{"compound": "ZnGa2Te4 (zinc gallium telluride)", "space_group": "No. 42", "method": "DFT-PBEsol", "remark": "doubtful: it includes the strain energy of another functional's geometry", "E − E(I-4 ordering) [meV atom⁻¹]": 6.260}
{"compound": "intermetallic MoPtNi", "space_group": "No. 44", "system": "[001] axis strained by +2%, remaining dimensions unchanged", "method": "SevenNet-0 (machine-learned potential)", "strain energy [meV atom⁻¹]": 5.615, "tension-positive uniaxial stress [GPa]": 6.337}
{"compound": "Sr3Hf2PbO9", "space_group": "P-3m1", "method": "DFT-PBEsol", "remark": "doubtful", "direction-averaged hole mass mh (harmonic mean) [mₑ]": 1.192}
{"compound": "Zr3Ta3Mo2Si4 (zirconium tantalum molybdenum silicide)", "space_group": "No. 38", "method": "DFT (r2SCAN)", "maximum first-shell Ta–neighbour separation r_max [Å]": 3.357}
{"compound": "intermetallic Fe6CoPt", "space_group": "No. 123", "system": "ε_[110] = -2%, uniaxial", "method": "MACE-MPA-0 (machine-learned potential)", "strain energy [meV atom⁻¹]": 2.075, "tension-positive uniaxial stress [GPa]": -2.752}
{"compound": "α-Zr2N2S", "system": "(11-20) plane strained biaxially by +1.2%", "method": "DFT-PBEsol", "lowest q = 0 optical phonon frequency ν_opt (minus sign if imaginary) [1/cm]": 157.3}
{"compound": "BaSnS2", "space_group": "P21/c", "system": "+2% uniaxial strain along [010]", "method": "DFT-PBEsol", "conduction-band effective mass [mₑ]": 0.62}
{"compound": "Nd2Mn3FeSi4 (neodymium manganese iron silicide)", "space_group": "No. 115", "method": "DFT-PBE", "E_form [eV per atom]": -0.57}
{"compound": "GaSbP6", "space_group": "R3m", "system": "-2% biaxial strain in the (0001) plane", "method": "PET-OMAD-S (machine-learned potential)", "strain energy [meV atom⁻¹]": 6.020, "half-trace of the in-plane stress tensor (compression negative) [GPa]": -2.539}
{"compound": "GaAlNAs", "space_group": "P3m1", "system": "on the lattice of GaAlNP", "method": "DFT-PBEsol", "density of states within about 0.2 eV of the Fermi energy [states/eV per atom]": 0.126}
{"compound": "InGaPSb", "space_group": "No. 25", "system": "(001) plane strained biaxially by -1.6%", "method": "DFT-PBEsol", "computed energy band gap [eV]": 0.00}
{"compound": "La2FeAlO6 (lanthanum iron aluminum oxide)", "space_group": "No. 123", "system": "P = 4.5 GPa", "method": "RPBE", "density of states within about 0.2 eV of the Fermi energy [states/eV per atom]": 0.272, "spin polarization near EF [%]": -55.89}
{"compound": "Hg4Se3S", "space_group": "No. 215", "method": "PBE+D3(BJ)", "computed energy band gap [eV]": 0.00}
{"compound": "GeSiC2", "space_group": "No. 156", "system": "(0001) plane strained biaxially by +1%", "method": "DFT (r2SCAN)", "cell volume per atom [Å³/atom]": 11.4}
{"compound": "B2TaNbO8", "space_group": "No. 119", "system": "ε_[110] = -1%, uniaxial", "method": "DFT (LDA)", "cell volume per atom [Å³/atom]": 8.6}
{"compound": "Zn4SSe2Te", "space_group": "No. 25", "system": "ε_[100] = +2%, uniaxial", "method": "DFT-PBEsol", "conduction-band effective mass [mₑ]": 0.10}
{"compound": "Pt", "method": "DFT-PBEsol", "compression modulus [GPa]": 284, "lab value": "bulk modulus = 278 GPa"}
{"compound": "IrSe2", "space_group": "P-3m1", "method": "DFT (LDA)", "cell volume per atom [Å³/atom]": 18.8, "lab value": "IrSe2 (Pnma): volume = 19.35 Å³/atom (diffraction)"}
{"compound": "ZrTiGeSi3", "space_group": "No. 5", "system": "(001) plane strained biaxially by -2%", "method": "DFT-PBE", "density of states within about 0.2 eV of the Fermi energy [states/eV per atom]": 0.359, "strain energy [meV atom⁻¹]": 12.02, "half-trace of the in-plane stress tensor (compression negative) [GPa]": -6.314}
{"compound": "W3MoSi8", "space_group": "C2/m", "system": "-2.25% uniaxial strain along [100], other dimensions held", "method": "DFT-PBEsol", "average nearest-neighbor distance [Å]": 2.570, "shortest center-to-vertex distance in the W coordination polyhedron [Å]": 2.574, "maximum first-shell W–neighbour separation r_max [Å]": 2.607}
{"compound": "intermetallic WCoIr", "space_group": "No. 74", "method": "vdW-DF-cx", "remark": "doubtful: the smearing may have much effect on the result", "spin polarization near EF [%]": -22.76, "largest local magnetic moment (spin contribution) [μ_B]": 0.638}
{"compound": "Sn3GeS8", "space_group": "No. 10", "system": "lattice parameters set to Sn3GeSe8 values", "method": "PBE+D3(BJ)", "average nearest-neighbor distance [Å]": 2.566, "mean bond length between the S site and its 3 nearest neighbours [Å]": 2.601}
{"compound": "C54 TiSi2", "space_group": "Fddd", "system": "+3% biaxial strain in the (010) plane, other dimensions held", "method": "DFT (r2SCAN)", "density of states within about 0.2 eV of the Fermi energy [states/eV per atom]": 0.366, "strain energy [meV atom⁻¹]": 33.81, "half-trace of the in-plane stress tensor (compression negative) [GPa]": 11.92}
{"compound": "CdZnPt2F12", "space_group": "P-1", "method": "DFT-PBE", "remark": "doubtful", "direction-averaged hole mass mh (harmonic mean) [mₑ]": 3.601}